First-principles data

When TiAg$_{2}$F$_{6}$ (space group P$\bar{3}$1m) is calculated with rMS-RPBEl, the average volume per atom is 15.8 Å3/atom.
We ran PET-OMat-S (machine-learned potential) on stannite-type SnCdCu$_{2}$S$_{4}$ and found that its average volume per atom is 21.7 Å3/atom.
We ran PET-OMat-S (machine-learned potential) on Rh$_{3}$Zr$_{2}$Y$_{2}$ (space group R$\bar{3}$m) ((0001) in-plane biaxial strain of +0.5%) and found that its average volume per atom is 21.5 Å3/atom.
When CH$_{6}$F$_{6}$N$_{3}$Bi (space group R$\bar{3}$m) is calculated with HSE06+D3, the average volume per atom is 10.6 Å3/atom.
We ran PET-OMat-S (machine-learned potential) on Zn$_{2}$PbCs$_{2}$S$_{4}$ (space group C2/m) and found that its average volume per atom is 28.7 Å3/atom.
When ordered Mg$_{0.5}$Hg$_{0.5}$Te (space group Amm2) is calculated with HSE06, the average volume per atom is 34.5 Å3/atom.
When ordered SrAuP$_{0.5}$As$_{0.5}$ (space group P$\bar{6}$m2) (uniaxial [11$\bar{2}$0] strain of -1.2%) is calculated with WC, the average volume per atom is 23.4 Å3/atom.
When GeSe (space group P6$_{3}$/mmc) ((10$\bar{1}$0) in-plane biaxial strain of +2.4%) is calculated with HISS, the average volume per atom is 23.0 Å3/atom. In the lab, unstrained GeSe (Pnma) shows a volume of 22.57 Å³/atom (diffraction).
We ran r2SCAN on ordered In$_{0.4}$Al$_{0.2}$Ga$_{0.4}$P$_{0.8}$As$_{0.2}$ (space group Cm) (uniaxial [100] strain of +1.2%) and found that its average volume per atom is 22.9 Å3/atom.
We ran r2SCAN+SOC on Zn2InP2 (space group I4/mmm) and found that its average volume per atom is 19.7 Å3/atom.
We ran HSE06+D3 on PNO2F6 (space group C2/m) (+1% biaxial strain in the (001) plane) and found that its average volume per atom is 12.3 Å3/atom.
We ran PBEsol on AgPt$_{6}$Sc (space group P4/mmm) and found that its average volume per atom is 15.4 Å3/atom.
When ordered Cs$_{2}$AuAs$_{0.5}$Sb$_{0.5}$ (space group Amm2) is calculated with PET-OMat-S (machine-learned potential), the average volume per atom is 41.4 Å3/atom.
We ran SevenNet-0 (machine-learned potential) on AlScBaO$_{4}$ (space group Imma) and found that its average volume per atom is 14.0 Å3/atom.
When TiSn3S4Te4 (space group C2) (+0.75% biaxial strain in the (100) plane) is calculated with r2SCAN, the average volume per atom is 28.2 Å3/atom.
We ran r2SCAN on AuCu3Sn4 (space group P-3m1) (-1% uniaxial strain along [11-20]) and found that its average volume per atom is 19.6 Å3/atom.